Q: What does PET-OMat-S (machine-learned potential) give for AcNaSeTe (R3m, No. 160) (remark: without LO-TO splitting)?
A: The maximum zone-center phonon frequency (no LO-TO splitting) is 144 1/cm.

Q: What does DFT-LDA give for Sr2OPo (P4/nmm)?
A: The formation enthalpy is -2.5 eV/atom.

Q: What does CHGNet 0.3.0 (machine-learned potential) give for Ni4N (tetranickel nitride) (Pm-3m, No. 221) (under biaxial strain of -1.2% in the (001) plane)?
A: The volume is 10 Å3/atom.

Task: estimate the DFT (PBEsol) result for HfGeO4 (C2221).
Answer: formation enthalpy -2.5 eV/atom

Task: estimate the r2SCAN meta-GGA result for Cd2MgTe4Zn (R3m, No. 160).
Answer: volume 33 Å3/atom

Task: estimate the r2SCAN meta-GGA result for Cd3Mg2SSe4 (R3m, No. 160) (under biaxial strain of -1.5% in the (0001) plane).
Answer: unit-cell edge length a 4.181 Å, c 52.72 Å, theoretical density 4.581 g/cm3, mean distance to the closest neighbouring atom 2.568 Å, distance from magnesium to the closest atom in its first coordination shell 2.510 Å and longest Mg bond length in the first coordination shell 2.570 Å

Q: What does r2SCAN meta-GGA give for MgS (P63mc) (remark: without LO-TO splitting)?
A: The maximum zone-center phonon frequency (no LO-TO splitting) is 425 1/cm.
Experimentally, MgS (Fm-3m) has a highest zone-centre phonon of 240 cm⁻¹ (infrared spectroscopy).

Task: estimate the DFT (PBEsol) result for HfFe5 (F-43m) (at 2.5 GPa) (remark: without LO-TO splitting).
Answer: maximum zone-center phonon frequency (no LO-TO splitting) 431 1/cm

Task: estimate the r2SCAN meta-GGA result for GaNbPd (P-6m2, No. 187).
Answer: unit-cell edge length a 4.368 Å, c 2.855 Å, theoretical density 9.470 g/cm3 and mean distance to the closest neighbouring atom 2.633 Å

Q: What does optB88-vdW give for AlInLi2S3Se (P1, No. 1) (remark: doubtful: it includes the strain energy of another functional's geometry)?
A: The enthalpy of mixing ΔH_mix from the C2 end members Li2Al2SeS3 and Li2In2SeS3 is -0.479 meV/atom.

Q: What does rVV10 give for S3SeTa4Ti4 (I4mm, No. 107)?
A: The theoretical energy band gap is 0.0 eV.

Task: estimate the r2SCAN meta-GGA result for Al2InN3 (P3m1, No. 156) (under biaxial strain of +2.25% in the (10-10) plane).
Answer: c 16.29 Å, theoretical density 4.700 g/cm3, mean distance to the closest neighbouring atom 1.941 Å, distance from indium to the closest atom in its first coordination shell 2.095 Å, longest In bond length in the first coordination shell 2.227 Å and perpendicular strain ε⊥ along the (10-10) normal -1.493 %

Task: estimate the MS-B86bl result for Cu4S4Zr (I-42m, No. 121) (under biaxial strain of -0.8% in the (110) plane).
Answer: theoretical lowest direct bandgap 1.885 eV

Q: What does HSE06 hybrid DFT give for C4HfSiTi2 (P3m1, No. 156)?
A: The theoretical energy band gap is 1.4 eV.

Task: estimate the HSE06 hybrid DFT result for La3STe2 (P-3m1, No. 164).
Answer: elastic stiffness c33 84.10 GPa, elastic stiffness c44 51.95 GPa, polycrystalline Poisson's ratio ν (Hill average) 0.313, longitudinal wave velocity of the polycrystalline aggregate 4.042 km s⁻¹, transverse acoustic velocity vT in polycrystalline form 2.108 km s⁻¹ and Debye temperature ΘD from the average sound velocity 224.5 K

Task: estimate the DFT (PBEsol) result for SrHfO3 (strontium hafnium oxide) (Cmcm, No. 63) (+3% biaxial strain parallel to (010), zero out-of-plane strain).
Answer: lowest zone-centre optic mode frequency (negative when imaginary) -80.09 1/cm, mean electronic dielectric constant ε∞ 4.470 and isotropically averaged refractive index n(λ → ∞) 2.114

Task: estimate the r2SCAN meta-GGA result for AuF6Gd (R-3, No. 148) (remark: doubtful: it relaxed to a cell whose proportions differ from the given one's by over 8%).
Answer: elastic stiffness c33 52.19 GPa, elastic stiffness c44 26.91 GPa, maximum local spin moment 6.885 μ_B, polycrystalline Poisson's ratio ν (Hill average) 0.203, longitudinal wave velocity of the polycrystalline aggregate 2.329 km s⁻¹ and transverse acoustic velocity vT in polycrystalline form 1.423 km s⁻¹

Task: estimate the rMS-RPBEl result for Cu2Ag (Fd-3m) (on the lattice of Cu2In).
Answer: density of electronic states g(E) within roughly 0.2 eV on either side of the Fermi level 0.334 states/eV per atom

Task: estimate the DFT (PBEsol) result for CdSn2ZnO4 (Pm).
Answer: compression modulus 62 GPa

Task: estimate the PET-MAD-S 1.6 (machine-learned potential) result for Al4BiNP2 (P-4m2, No. 115).
Answer: shear modulus (VRH average) 34.29 GPa, Young's modulus (Voigt–Reuss–Hill average) 90.28 GPa, elastic stiffness c11 120.0 GPa, elastic stiffness c12 59.55 GPa, elastic stiffness c13 65.96 GPa and elastic stiffness c33 114.6 GPa

Task: estimate the DFT (PBEsol) result for Be3MgSeTe3 (R3m, No. 160) (-2.4% uniaxial deformation along [0001], cell otherwise fixed) (remark: without LO-TO splitting).
Answer: maximum zone-center phonon frequency (no LO-TO splitting) 555 1/cm

Task: estimate the DFT-LDA result for InPbTe (R-3m, No. 166) (remark: doubtful: it includes the strain energy of another functional's geometry).
Answer: formation enthalpy 0.0 eV/atom

Q: What does rVV10 give for ordered Ga0.875Al0.125Se (P3m1, No. 156)?
A: The theoretical energy band gap is 0.5 eV.

Task: estimate the PET-MAD-S 1.6 (machine-learned potential) result for Al3AuCu2Zr3 (P-62m, No. 189).
Answer: volume 17 Å3/atom